First-principles data

Q: What does r²SCAN give for the (100) surface of TiVO3 [P21/m] (9.1 Å film)?
A: The electronic density of states near the Fermi level (within about 0.2 eV) is 0.372 states/eV per atom, the degree of spin polarisation around EF is 73.81 % and the max. atomic spin moment ms is 1.943 μ_B.

Q: What does DD-r2SCANH give for Sn substituting for Sb in Fr3K2AgSb2 [R-3m] (1 in 8)?
A: The cell spin magnetic moment is 1 μ_B and the max. atomic spin moment ms is 0.255 μ_B.

Task: estimate the HLE17 result for the GaAl₄PAs₄ (100) surface [Imm2] (8.0 Å film).
Answer: conduction band minimum below the vacuum level 4.64 eV

Task: estimate the r²SCAN result for the (11-20) surface of MoCrC [P3m1] (5.9 Å film) (remark: doubtful).
Answer: E_vac − EF 4.03 eV

Q: What does r²SCAN give for the point defect Ir_Sn in ilmenite-type CaSnO₃ (1 in 8) (remark: doubtful: the run may have ended in a false, metastable or unconverged electronic or spin state)?
A: The max. atomic spin moment ms is 0.557 μ_B.

Q: What does TM give for the point defect Cd_Rh in WRh₃ [P6₃/mmc] (1 in 18) (remark: doubtful: it includes the strain energy of another functional's geometry)?
A: The substitution energy E_sub is 1.62 eV.

Q: What does HSE12s give for the point defect Ta_Nb (site 2 of 2) in Nb₂MoSe₄Te₂ [P3m1] (12.5% Ta) (remark: doubtful: the cells may be in different spin or electronic states, so their differences needn't come from the stated change)?
A: The cell spin magnetic moment is 4.475 μ_B and the max. atomic spin moment ms is 0.782 μ_B.

Q: What does HSE give for a K substitutional on Rb in cubic perovskite RbUO$_{3}$ (site fraction 1/8)?
A: The substitution energy E_sub is -0.18 eV.

Task: estimate the HSE06+D3(BJ) result for the neutral point defect V_Se (site 3 of 3) in Hf₂TaS₃Se₃ [P3m1] (36-atom cell).
Answer: electronic density of states near the Fermi level (within about 0.4 eV) 0.276 states/eV per atom

Task: estimate the DFT-LDA result for the point defect In_Mo (site 2 of 2) in VMo₂TaS₈ [Pmm2] (1 in 4) (remark: doubtful: it includes the strain energy of another functional's geometry).
Answer: substitution energy E_sub 4.70 eV

Task: estimate the PET-OMat-S (machine-learned potential) result for the RbH₂OF (010) surface [Pnma] (6.2 Å film).
Answer: surface energy γ 0.22 J m⁻²

Task: estimate the r²SCAN result for a neutral In vacancy (site 1 of 2) in Y2In3Al3N8 [P-4] (32-atom cell, from the pure elements).
Answer: E_form 4.73 eV

Q: What does DFT-LDA give for the point defect Mg_Ag in Na₂AgSbCl₆ [R3] (1 in 4) (remark: doubtful: the moment doesn't fit the electron count, so bands are partly filled on this k-mesh)?
A: The cell spin magnetic moment is 0.750 μ_B and the max. atomic spin moment ms is 0.202 μ_B.

Task: estimate the r²SCAN result for Cs₂CuNbS₄ [Fddd].
Answer: hole conductivity effective mass (directional harmonic mean) 2.459 m₀

Task: estimate the r2SCAN+D3(BJ)-ATM result for a neutral Ta-on-W antisite (8-fold site) in TaW2Mo [P4mm] (32-atom cell, from the pure elements).
Answer: E_form -0.24 eV

Task: estimate the HSE result for the neutral point defect Oᵢ in HfV₂WO₁₀ [P4] (28-atom cell).
Answer: theoretical largest eigenvalue gap in the neighborhood of the Fermi level 2.288 eV and theoretical energy of the lowest unoccupied state relative to the highest occupied state 2.288 eV

Q: What does r2SCAN+D3(BJ) give for the neutral point defect Nᵢ in Hf₄ZnN₂ [P2₁/m] (28-atom cell)?
A: The electronic density of states near the Fermi level (within about 0.4 eV) is 0.265 states/eV per atom.

Q: What does HSE12 give for a (101̄0) surface slab of K₂AlF₆ (about 10 Å thick (on the ordered crystal's own axes))?
A: The theoretical bandgap is 0.00 eV.

Q: What does r²SCAN give for FeCo₂Al₃ [P4/mmm]?
A: The volume is 11.4 Å³ per atom.

Task: estimate the HSE result for the point defect Se_S (next to 1 Sb) in a sheet of SbS₂ (1 in 20) (remark: doubtful: the cells may differ in a second way, such as a distortion that only some of them made, so their differences needn't come from the stated change).
Answer: theoretical largest eigenvalue gap in the neighborhood of the Fermi level 2.332 eV and theoretical energy of the lowest unoccupied state relative to the highest occupied state 2.332 eV

Q: What does r²SCAN give for zirconium-site vanadium in ordered Zr₃In₀.₅Al₀.₅ [Pm3̄] (1 in 24)?
A: The degree of spin polarisation around EF is 4.36 %, the cell spin magnetic moment is 2.817 μ_B and the max. atomic spin moment ms is 2.158 μ_B.

Task: estimate the vdW-DF2 result for the point defect Pd_Ga in Ga₂Te₅ [I4/m] (1 in 8).
Answer: theoretical largest eigenvalue gap in the neighborhood of the Fermi level 0.546 eV and theoretical energy of the lowest unoccupied state relative to the highest occupied state 0.000 eV
As measured, Ga2Te5 (I4/m) has a smallest direct gap of 1.36 eV (film, optical absorption corrected for scattering).

Q: What does GGA-PBEsol give for Li₂UF₈ [I4/mmm]?
A: The volume is 12.4 Å³ per atom.

Task: estimate the HISS result for the SrAu₃Sn₂ (100) surface [C2/m] (8.3 Å film) (remark: doubtful: it includes the strain energy of another functional's geometry).
Answer: surface energy γ 0.57 J m⁻²